DFT results

1. lead sulphide in P6_3mc: DFT-LDA volume per atom 30.0 Å³/atom; vs expt.: PbS (Fm-3m): volume = 25.91 Å³/atom (150 K, diffraction)
2. TaNbO2Se2, ultrathin sheet: DFT (PBE) average DOS within approximately ±0.2 eV of the Fermi level 0.449 states/eV per atom
3. TaMoS2Se2 in P-6m2: r2SCAN+rVV10 average DOS within approximately ±0.2 eV of the Fermi level 0.423 states/eV per atom
4. Mg4SnSiO8 in F-43m: rigid-ion Morse (force field) G_VRH 57.54 GPa, VRH Young's modulus 153.0 GPa, C11 202.7 GPa, C12 122.7 GPa, C44 73.44 GPa, Poisson's ratio νH in the Hill approximation 0.329
5. W2PtAl5 in P4/mmm, on the lattice of W2NiAl5: DFT (PBE) computed electronic band gap 0.00 eV
6. trigonal Se in P3221: PBE+D3(BJ) volume per atom 24.4 Å³/atom; vs expt.: volume = 27.26 Å³/atom (diffraction)
7. Al2PAs in R3m, under an applied pressure of 1.5 GPa: DFT (PBE) volume per atom 21.7 Å³/atom
8. HfZr2SnS8 in I-4, at 2 GPa: DFT (PBEsol) volume per atom 19.9 Å³/atom
9. SnMoO4 in Cmmm, (001) plane strained biaxially by +1%: DFT (PBE) volume per atom 12.4 Å³/atom
10. TaNbC in P3m1, uniaxial strain ∥ [1-100]: -1.2%: DFT (PBE) a 3.104 Å, c-axis lattice parameter 24.95 Å, mass per unit volume 11.31 g/cm^3, mean NN distance 2.183 Å, minimum first-shell coordination distance d_min of Nb 2.182 Å, longest center-to-vertex distance in the Nb coordination polyhedron 2.203 Å
11. tetragonal bismuthyl bromide, uniaxial strain ∥ [100]: +0.75%: r2SCAN+D4 volume per atom 21.1 Å³/atom; vs expt.: unstrained BiOBr (P4/nmm): volume = 20.64 Å³/atom (diffraction)
12. YSc2InN4 in I-4m2: optB88-vdW E_f -1.55 eV atom⁻¹
13. Ti2NbVN4 in Pmmm, (001) plane strained biaxially by -1%: r2SCAN meta-GGA average DOS within approximately ±0.2 eV of the Fermi level 0.549 states/eV per atom, strain energy per atom 3.748 meV per atom, direction-averaged in-plane stress σip (positive for tension) -6.036 GPa
14. hafnium zirconate in P2_1/c: DFT (PBEsol) energy difference ΔE with respect to the C2/m phase 7.92 meV per atom
15. FeCoNi2B4 in Pmm2, Pmm2 ordering, 40% unlike pairs: DFT (PBE) a 2.918 Å, cell length b 2.986 Å, c-axis lattice parameter 7.320 Å, mass per unit volume 7.171 g/cm^3, mean NN distance 1.954 Å
16. Sn2SeTe3 in P3m1: r2SCAN meta-GGA (remark: doubtful: it includes the strain energy of another functional's geometry) E_f -0.05 eV atom⁻¹